compound	symmetry	system	experimental value	theory	remark	result
Zr35TaReAl17C18	P3m1	-	-	r²SCAN	the magnetic order is undecided	net magnetization 0.01 μ_B/atom
Cs₂Zn₃S₄	Ibam, No. 72	(010) surface plane	-	r²SCAN	-	surface formation energy 0.33 J/m^2
Sr₃TiN₃H	Cmcm, No. 63	-	-	a learned potential, on slabs that it relaxed and DFT didn't	-	Wulff-averaged surface energy from slabs optimized by a machine learning interatomic potential without DFT relaxation 0.42 J/m^2; percentage area of the dominant form in the equilibrium habit, from slabs optimised with a machine-learned interatomic potential and not DFT 82 %; equilibrium crystal shape (ECS) flatness (slabs relaxed by ML potential, not DFT) 1.2; equilibrium morphology elongation (slabs optimised with an ML potential, not with DFT) 2.06; equilibrium morphology sphericity (slabs optimised by ML potential, not by DFT) 0.75
Pt₄AlGe₂Si	P2₁, No. 4	-	-	r²SCAN	-	average volume per atom 15.8 Å³ per atom
Sr₆Bi₂Te₃	C2/m, No. 12	(101̄) surface plane	-	r2SCAN+rVV10	-	surface formation energy 0.40 J/m^2
defect spinel Zn₂Ti₃O₈	-	-	-	r²SCAN	-	calculated bandgap 3.13 eV
Ba₂Pt₂In	C2/c, No. 15	-	-	r²SCAN	-	rigidity modulus 22 GPa; tensile modulus 59 GPa
BiNbO4	Pnna	Zr on Nb's site	-	r2SCAN, against HSE06's band edges	-	donor ionisation energy (E_C − E_D) 3.50 eV
Fe3CoAlSi3	R3	(02-21) surface	-	r²SCAN	-	surface formation energy 2.22 J/m^2
Cs₃Mo₁₂O₃₆(AsO₄)	I23, No. 197	-	-	r2SCAN+U	-	average volume per atom 15.8 Å³ per atom
RbGa₃O₅	Pbcm, No. 57	(100) surface plane	-	r²SCAN	-	valence band maximum below the vacuum level 5.58 eV
Li₅Mo₃O₁₂	P1̄, No. 2	-	-	r2SCAN+U	-	rigidity modulus 13 GPa; tensile modulus 35 GPa
chalcopyrite MgSiAs2	I-42d	-	band gap = 1.83 eV	HSE06 with spin-orbit coupling	-	bandgap calculated using HSE06 with SOC 1.76 eV; VBM spin splitting (HSE06) 0.000 meV; linear spin-splitting coefficient at the valence band maximum (HSE06) 0.20 eV Å; HSE06 Rashba fraction of the VBM spin texture 0.00 %; uniaxial share of the spin texture around the valence band maximum, calculated with HSE06 50 %; overall single-axis fraction of the VBM spin texture (HSE06) 50 %
NaMnAlO4	Pmmn	-	-	r²SCAN	-	maximum atomic magnetic moment μ_max 2.55 μ_B; saturation magnetic polarisation J_s 0.00 T; energy of the lowest non-ferromagnetic order relative to the ferromagnetic state -5 meV per magnetic atom
W₃TeS₅	Cm, No. 8	-	-	r²SCAN	-	ε_elec from r2SCAN 11.26
HgCdBe₂Se₄	I4̄, No. 82	-	-	r2SCAN+rVV10	-	average volume per atom 22.0 Å³ per atom
B2 ZrCo	Pm3̄m, No. 221	no spin	ZrCo (Pm-3m): volume = 16.09 Å³/atom (diffraction)	r2SCAN+rVV10	-	average volume per atom 15.7 Å³ per atom
Sc₃Hf₄TaN₈	R3̄m, No. 166	-	-	r²SCAN	-	enthalpy of formation -1.95 eV/atom
Sc6Mg2B8F	P-3m1	-	-	r²SCAN	-	average volume per atom 12.7 Å³ per atom
MgCoGa₄	Pmma, No. 51	(011) surface plane, no spin	-	r2SCAN+rVV10	-	surface formation energy 1.13 J/m^2
Sc₁₅VReRu₈Pt₇	R3m, No. 160	(0001) surface plane	-	GGA-PBEsol	-	surface formation energy 2.10 J/m^2
Cu2Sb	P4/nmm	(001) surface	-	the study of adsorption in HSE06 (starting from r2SCAN's structures)	-	hydrogen adsorption energy calculated with the HSE06 hybrid functional 0.60 eV; adsorption energy E_ads of CO calculated with the HSE06 hybrid functional -0.43 eV; HSE06 adsorption energy difference E_ads(H) − E_ads(CO) 1.03 eV
russellite Bi₂WO₆	-	-	-	r2SCAN with spin-orbit coupling	-	spin splitting at the top of the valence band with the r2SCAN meta-GGA 4 meV; linear spin-splitting coefficient at the valence band maximum (r2SCAN) 0.02 eV Å; Rashba contribution to the spin texture at the valence band edge (r2SCAN) 0.00 %; CB-edge spin splitting Δ_c from r2SCAN 190 meV; linear-in-k spin-splitting parameter of the conduction band edge from r²SCAN 0.63 eV Å
Cu₂Ga₂TeSe₃	C2, No. 5	neutral gallium-site vacancy (V_Ga), Ga-rich	-	r²SCAN	-	ΔE_f 2.14 eV
Ba₃CuAg	C2/m, No. 12	-	-	r2SCAN+rVV10	-	average volume per atom 41.0 Å³ per atom
MgRhIn₂	Cmcm, No. 63	(010) surface plane	-	r²SCAN	-	surface formation energy 0.81 J/m^2
Lu3YO6	R-3	site: Y2	-	r2SCAN+U, at the ground state's structure	-	estimated depth of the Ce³⁺ 5d level below the conduction band edge 0.29 eV
CdZn₃I₆	P2₁/m, No. 11	-	-	r2SCAN+rVV10	-	calculated E_g^dir 2.71 eV
CdMo₄S₈	P6₃/mmc, No. 194	-	-	HSE	-	calculated E_g^dir 1.19 eV; calculated fundamental gap including spin–orbit effects 0.73 eV
Ti₄Pt₂C₂N	P3̄m1, No. 164	-	-	GGA-PBEsol	-	average volume per atom 11.6 Å³ per atom
Sr₄Sm₄Ga₃AlO₁₆	Cm, No. 8	-	-	rev-vdW-DF2	4f moments left out	net magnetization 0.00 μ_B/atom
Ag₆(TeO₆)(O₂)	R3̄, No. 148	-	-	r²SCAN	-	enthalpy of formation -0.38 eV/atom